Calculated properties

monoclinic AlGaInAs3 (space group Cm, #8) was studied in mBEEF, where its formation energy equals -0.46 eV/atom.
Within DFT (r2SCAN), K2TaBiO6 (space group Fm-3m) is found to have a formation energy of -2.07 eV/atom.
cubic barium titanate was studied in RPA@r2SCAN, where its formation energy equals -3.36 eV/atom. Experiment gives BaTiO3 (P4mm) a formation enthalpy of -1660 kJ/mol (298 K, Barin's thermochemical tables).
tetragonal MoBa2O4 (space group I4/mmm, #139) was studied in RPA@r2SCAN (remark: doubtful: it includes the strain energy of another functional's geometry), where its formation energy equals -2.65 eV/atom.
Within PET-OMAD-S (machine-learned potential), trigonal Ga2Cu2CaLa (space group P-3m1, #164) (remark: doubtful: it relaxed to a cell whose proportions differ from the given one's by over 8%) is found to have a formation energy of -0.37 eV/atom.
cubic Sn2Ir (space group Fm-3m, #225) was studied in MACE-MPA-0 (machine-learned potential), where its formation energy equals -0.29 eV/atom.
Within DFT (PBEsol), orthorhombic CoLi3O4 (space group Cmmm, #65) (remark: not the ground state) is found to have a formation energy of -1.54 eV/atom.
Within hybrid DFT (HSE06), Na2TeF6 (space group P-31m) is found to have a formation energy of -2.44 eV/atom.